Computed values

According to DFT-r2SCAN, cadmium incorporated on the gallium sublattice (Cd_Ga) in GaBP2 (R3m) (14.3% Cd) has a theoretical widest gap near the Fermi level of 0.539 eV and a theoretical gap between filled and empty levels of 0.000 eV. At the rev-vdW-DF2 level, scandium incorporated on the tungsten sublattice (Sc_W) in WTaTe4 (P-6m2) (25% Sc) shows a lattice constant a of 3.642 Å, a lattice constant c of 13.91 Å, a mean distance from the doped site to its 6 nearest neighbours of 2.864 Å and a change in volume per atom of 1.740 %. According to DFT-PBEsol, the (100) surface of TaNbAsP (Imm2) (8.4 Å film) has a surface energy of 2.72 J/m2. At the SCAN level, Ge18Si23P (Cm) (remark: doubtful) shows a largest spin moment on one atom of 0.004 μB. At the PET-MAD-S 1.6 (machine-learned potential) level, a neutral In-on-Hf antisite in Hf3InN4 (Pm-3m) (64-atom cell, from the pure elements) shows a formation energy of 4.42 eV. At the DFT-r2SCAN level, the (001) surface of InGaAlN3 (P21) (9.8 Å film) shows an electron affinity of 4.29 eV. According to DFT-HSE06, Au2As2P (C2/m) (remark: doubtful: it includes the strain energy of another functional's geometry) has an energy of mixing from Au2P3 and Au2As3 in the C2/m structure of 48.94 meV/atom. At the DFT-PBE level, a neutral missing lead atom (V_Pb) in clausthalite (lead selenide) (32-atom cell) shows a mean outward shift of the defect site's first shell of neighbours of 0.050 Å and a largest shift of a host atom of 0.072 Å. At the rev-vdW-DF2 level, phosphorus incorporated on the tellurium sublattice (P_Te) (site 3 of 3) in Mo2SeTe3 (P3m1) (1 in 12) shows a lattice constant a of 3.469 Å, a lattice constant c of 13.50 Å, a mean distance from the doped site to its 3 nearest neighbours of 2.398 Å and a change in volume per atom of -2.533 %. According to DFT (LDA), a (001)-oriented Ni2GeSi surface (P2_1/m) (11.3 Å film) has a density of states within about 0.2 eV of the Fermi level of 0.439 states/eV per atom. According to DFT-PBE, Na3LiC2O6 (Cm) has a mean electron effective mass of 0.68 m_e. At the PET-OMAD-S (machine-learned potential) level, rhombohedral antimony shows a volume of 29.8 Å³/atom. Experimentally, it has a volume of 30.14 Å³/atom (diffraction).